First-principles data

At the isotropic Eliashberg theory in r2SCAN level, the titanium molybdenum carbide Ti2Mo2C3 in No. 166 shows a Tc (iso. Eliashberg, r2SCAN) of 6.3 K.

At the isotropic Eliashberg theory in r2SCAN level, Ti4Be2C5 in P-3m1 shows a Tc (iso. Eliashberg, r2SCAN) of 0.0 K.

According to isotropic Eliashberg theory in r2SCAN, TaNiPt2 intermetallic in No. 139 has a Tc (iso. Eliashberg, r2SCAN) of 0.0 K.

Experiment gives Mo2C (Pbcn) a superconducting temperature of 3.2 K (by magnetisation measurements, on a powder). According to isotropic Eliashberg theory in r2SCAN, the molybdenum carbide Mo2C in No. 60 has a Tc (iso. Eliashberg, r2SCAN) of 6.8 K.

According to isotropic Eliashberg theory in r2SCAN, AcBi2 intermetallic in No. 12 has a Tc (iso. Eliashberg, r2SCAN) of 0.7 K.

At the isotropic Eliashberg theory in r2SCAN level, Hf4TeS in No. 164 shows a Tc (iso. Eliashberg, r2SCAN) of 0.0 K.